Simulation summary

1. MgFeNi6H2 (Fm-3m): r²SCAN atomic volume 9.4 Å³/atom
2. Ba2CrMoO6 (P63mc): r²SCAN atomic volume 13.4 Å³/atom
3. Cr5F13 (P-1): r2SCAN+U atomic volume 12.7 Å³/atom
4. TlMnCl3 (Pnma): r2SCAN+U+rVV10 atomic volume 24.7 Å³/atom
5. Ag2 S4 Sc1 V1 (C2/m): r²SCAN atomic volume 21.2 Å³/atom
6. Gd2CuAuGe2 (Cm): r²SCAN atomic volume 20.5 Å³/atom
7. yttrium fluoride (Cmcm): HSE06 atomic volume 12.1 Å³/atom; vs measured: YF3 (Pnma): volume 11.95 Å³/atom (diffraction)
8. Cu1 Ni1 Sc3 Si1 (Cmcm): r²SCAN atomic volume 17.4 Å³/atom